## TiIn2SrO6 (R32)
PET-OMat-S (machine-learned potential) results
remark: without LO-TO splitting
ω_max(Γ): 669 cm-1

## GaSrLiP2 (I-4m2), uniaxial strain ∥ [110]: +2%
SevenNet-l3i5 (machine-learned potential) results
remark: without LO-TO splitting
ω_max(Γ): 421 cm-1

## Ga2Li (P6/mmm)
GGA-PBE results
remark: without LO-TO splitting
ω_max(Γ): 254 cm-1

## ordered Hg0.5Zn0.5S (P3m1)
GGA-PBEsol results
remark: without LO-TO splitting
ω_max(Γ): 333 cm-1

## GaSc2 (P6_3/mmc)
PET-MAD-S 1.6 (machine-learned potential) results
remark: without LO-TO splitting
ω_max(Γ): 260 cm-1

## Ca2TiSiO6 (P4/mmm)
GGA-PBEsol results
remark: without LO-TO splitting
ω_max(Γ): 839 cm-1

## rock-salt indium monotelluride, P = 6 GPa
PBE+D3 results
remark: without LO-TO splitting
ω_max(Γ): 113 cm-1

## Al8Cu3Ti (C222)
PET-OMat-S (machine-learned potential) results
remark: without LO-TO splitting
ω_max(Γ): 387 cm-1

## MoSSe, two-dimensional crystal, isotropic in-plane strain of +3%
PET-OMat-S (machine-learned potential) results
remark: without LO-TO splitting
ω_max(Γ): 405 cm-1

## CaMg2Bi2 (P-3m1), -0.5% uniaxial strain along [1-100]
PET-OMat-S (machine-learned potential) results
remark: without LO-TO splitting
ω_max(Γ): 224 cm-1

## rhombohedral tungsten disulfide, (0001) plane strained biaxially by -1.5%
PBE+D3(BJ) results
remark: without LO-TO splitting
ω_max(Γ): 438 cm-1
experiment: unstrained WS2 (P63/mmc): highest zone-centre phonon 438.3 cm⁻¹ (powder, 300 K, infrared reflectance)

## ZnO (F-43m)
GGA-PBEsol results
remark: without LO-TO splitting
ω_max(Γ): 385 cm-1
experiment: ZnO (P63mc): highest zone-centre phonon 552 cm⁻¹ (the silent B1 mode, at 10 K, by inelastic neutron scattering, on a single crystal)

## 1T-HfS2 (P-3m1), -1% uniaxial strain along [11-20]
PBE+D3(BJ) results
remark: without LO-TO splitting
ω_max(Γ): 336 cm-1
experiment: unstrained HfS2 (P-3m1): highest zone-centre phonon 338 cm⁻¹ (Raman at room temperature)

## ordered Mg0.75Hg0.25F2 (Pmmm)
SevenNet-l3i5+D3(BJ) (machine-learned potential) results
remark: without LO-TO splitting
ω_max(Γ): 590 cm-1

## In2GeHfO7 (Cm)
MACE-MPA-0 (machine-learned potential) results
remark: without LO-TO splitting
ω_max(Γ): 867 cm-1

## hexagonal sodium phosphide, keeping the Na3As lattice
LDA results
remark: without LO-TO splitting
ω_max(Γ): 226 cm-1

## Al2GaP3 (Imm2)
PET-OMat-S (machine-learned potential) results
remark: without LO-TO splitting
ω_max(Γ): 431 cm-1

## PbLa3 (Pm-3m)
GGA-PBE results
remark: without LO-TO splitting
ω_max(Γ): 102 cm-1

## AlRhCu (Pmmm)
SevenNet-0 (machine-learned potential) results
remark: without LO-TO splitting
ω_max(Γ): 361 cm-1

## CdAgC12 (P6/mmm)
PET-OMAD-S (machine-learned potential) results
remark: without LO-TO splitting
ω_max(Γ): 1544 cm-1

## TaTi3Hf2N6 (Cm)
SevenNet-0 (machine-learned potential) results
remark: without LO-TO splitting
ω_max(Γ): 567 cm-1

## wurtzite gallium phosphide (P6_3mc)
MACE-MPA-0 (machine-learned potential) results
remark: without LO-TO splitting
ω_max(Γ): 349 cm-1
experiment: GaP (zinc blende, F-43m): highest zone-centre phonon 367.3 cm⁻¹ (300 K, Raman scattering)

## anatase titanium dioxide, (001) plane strained biaxially by +1%
r²SCAN+D3(BJ) results
remark: without LO-TO splitting
ω_max(Γ): 614 cm-1
experiment: unstrained TiO2 (anatase, I41/amd): highest zone-centre phonon 639 cm⁻¹ (powder, Raman)

## AlGaAu (F-43m)
SevenNet-0 (machine-learned potential) results
remark: without LO-TO splitting
ω_max(Γ): 187 cm-1

## AgCu2Al (F-43m)
GGA-PBEsol results
remark: without LO-TO splitting
ω_max(Γ): 263 cm-1

## ordered TaSi0.5Ge0.5 (Pmmm)
GGA-PBE results
remark: without LO-TO splitting
ω_max(Γ): 345 cm-1

## WTiN (P4/nmm)
PET-OMAD-S (machine-learned potential) results
remark: without LO-TO splitting
ω_max(Γ): 552 cm-1

## Ta5Hf3N8 (Pmm2)
PET-OMat-S (machine-learned potential) results
remark: without LO-TO splitting
ω_max(Γ): 655 cm-1

## Ca2FeH6 (calcium iron hydride) (Fm-3m)
GGA-PBEsol results
remark: without LO-TO splitting
ω_max(Γ): 1736 cm-1

## YInGa2O6 (P-3m1)
SevenNet-0+D3(BJ) (machine-learned potential) results
remark: without LO-TO splitting
ω_max(Γ): 669 cm-1

## wurtzite InAs (P63mc)
GGA-PBEsol results
remark: without LO-TO splitting
ω_max(Γ): 210 cm-1
experiment: InAs (P63mc): highest zone-centre phonon 217.2 cm⁻¹ (nanostructure, 78 K, Raman scattering)

## FeCoPdNi (Pmm2)
MACE-MPA-0 (machine-learned potential) results
remark: without LO-TO splitting
ω_max(Γ): 238 cm-1